Within PET-OMat-S (machine-learned potential), Ni2In (Fd-3m, #227) is found to have a volume of 14 A^3/atom. In experiments on Ni2In (P63/mmc), the volume is 12.97 Å³/atom (diffraction).
Within DFT (PBEsol), RbK2NaBr4 (P2/m, #10) (remark: without LO-TO splitting) is found to have a highest-frequency Γ mode without LO–TO splitting of 146 cm-1.